DFT (r2SCAN) predicts that ZrBaN$_2$ [Pna2$_1$] has a bulk modulus of 85 GPa.
r2SCAN+rVV10 predicts that GeNb$_3$S$_6$ [P6$_3$/mcm] has a bulk modulus of 70 GPa.
DFT (PBEsol) gives GaNi$_2$ReTi$_2$ [P-3m1] a bulk modulus of 198 GPa.
r2SCAN+rVV10 predicts that diindium trisulfide [Ia-3] has a bulk modulus of 72 GPa. In the lab, In2S3 (I41/amd) shows a bulk modulus of 57 GPa (powder, 300 K, synchrotron X-ray diffraction in a diamond anvil cell).
DFT (r2SCAN) predicts that AgCu$_2$Sc$_2$ [I4/mmm] has a bulk modulus of 100 GPa.
DFT (r2SCAN) gives GaCuHf [F-43m] a bulk modulus of 130 GPa.
r2SCAN+U predicts that NiMg$_2$LiO$_4$ [Cmce] has a bulk modulus of 153 GPa.
r2SCAN+U gives Ba6CaNi2W3O18 [P-3m1] a bulk modulus of 135 GPa.